Computed values

Calculations on tetragonal LaScAs (space group P4/nmm) with PBEsol yield a theoretical bandgap of 0.0 eV.

With OFR2, we obtain for hexagonal FeB2 (space group P6/mmm) (at the lattice parameters of MoB2) a theoretical bandgap of 0.0 eV.

With LDA, we obtain for hexagonal Ti4GaSn (space group P-6m2) a theoretical bandgap of 0.0 eV.

Calculations on trigonal V3ReW2P6 (space group P-31m) with r²SCAN+SOC yield a theoretical bandgap of 0.0 eV.

Calculations on orthorhombic V2Ni2PtPd (space group Pmm2) ((100) plane strained biaxially by -0.5%) with PBEsol yield a theoretical bandgap of 0.0 eV.

Calculations on CsLi2Sb (space group Amm2) with r²SCAN yield a theoretical bandgap of 1.0 eV.

With r²SCAN+rVV10, we obtain for calcium ferrite-type SrIn2O4 (-1.2% [001] uniaxial strain) a theoretical bandgap of 2.6 eV. As measured, unstrained SrIn2O4 (orthorhombic, Pnma) has a band gap of 3.8 eV (powder, UV-vis diffuse reflectance).

Calculations on GaB2P2Sb (space group P3m1) with r²SCANh yield a theoretical bandgap of 0.9 eV.

With RS-DDH, we obtain for orthorhombic CsAuMgTe2 (space group Cmme) ((010) plane strained biaxially by +1.5%) a theoretical bandgap of 3.2 eV.

Calculations on B20 RuGe (space group P2_13) (+1% [110] uniaxial strain, lateral dimensions fixed) with HSE06 yield a theoretical bandgap of 0.6 eV. In the lab, unstrained RuGe (B20 cubic, P213) shows a band gap of 0.15 eV (ceramic, electrical resistivity).

Calculations on Mg2Si2AsP3 (space group C2) with SCAN+rVV10 yield a theoretical bandgap of 1.5 eV.

Calculations on tetragonal KLiMgSe2 (space group I-4m2) with PBEsol yield a theoretical bandgap of 2.4 eV.